First-principles data

Ba3K (Fm-3m, cubic) / optB88-vdW / computed electronic band gap 0.00 eV
α-Ti, pressurized to 6 GPa / GGA-PBEsol / unit-cell edge length a 2.856 Å / c lattice constant 4.519 Å / volumetric mass density 4.979 g/cm³ / average distance from each atom to its closest neighbor 2.797 Å / minimum first-shell distance around Ti 2.797 Å / maximum first-shell bond length around titanium 2.856 Å [experiment: Ti (P63/mmc) at ambient pressure: density 4.5 g/cm³ (wire); Ti (α, hcp, P63/mmc) at ambient pressure: a = 2.95, c = 4.683 Å]
rock-salt ZrC (Fm-3m, cubic), (001) biaxial strain, ε∥ = +2.25%, ε⊥ = 0 / BLYP / density of states within about 0.2 eV of the Fermi energy 0.154 states/eV per atom / mean magnitude of the group velocity on the Fermi surface 5.477 10⁵ m/s / isotropically averaged Drude plasma energy 2.977 eV / unscreened plasma energy in the basal plane 2.997 eV / c-axis unscreened plasma energy 2.937 eV / ρ0λ averaged over transport directions 34.51 10⁻¹⁶ Ω m²
HgSrO2 (R-3m, rhombohedral) / GGA-PBEsol / polycrystalline shear modulus in the Voigt-Reuss-Hill approximation 15.20 GPa / E_VRH 42.19 GPa / C11 77.92 GPa / C12 34.18 GPa / C13 50.77 GPa
K4HBr3 (Pm-3m) / GGA-PBE (remark: doubtful) / orientationally averaged effective hole mass (harmonic average) 8.486 m_e
diamond (C) / PET-OMAD-S (machine-learned potential) / lattice thermal conductivity at 300 K, averaged over x, y and z 2044 W/m·K / direction-averaged lattice contribution to the thermal conductivity at 300 K with every element isotopically pure 2755 W/m·K [experiment: thermal conductivity 2000 W/(m K) (diamond, 293 K)]
WGeSi (P4/nmm, tetragonal) / r²SCAN / bulk modulus B0 208 GPa
AlScN2 (R3m, rhombohedral) / PET-OMAD-S (machine-learned potential) (remark: without LO-TO splitting) / ω_max(Γ) 689 cm-1
CdBeSSe (P3m1, trigonal), ε_biax = -1.5% in the (0001) plane / PBE0@PBE / computed direct gap Eg,dir 2.487 eV
B6P (R-3m, rhombohedral), ε_biax = +1.2% in the (0001) plane / GGA-PBEsol / unit-cell edge length a 6.041 Å / c lattice constant 11.73 Å / volumetric mass density 2.575 g/cm³ / average distance from each atom to its closest neighbor 1.773 Å / minimum first-shell distance around B 1.740 Å / maximum first-shell bond length around boron 1.933 Å [experiment: unstrained B6P (rhombohedral, R-3m): a = 5.99, c = 11.84 Å, density 2.6 g/cm³]
cubic Laves phase Pt2La / GGA-PBE / volume per atom 20.2 Å³ per atom [experiment: volume 19.58 Å³/atom (diffraction)]
BN (P-6m2), +3% biaxial strain in the (0001) plane / rev-vdW-DF2 / strain along the (0001) plane normal 0.019 %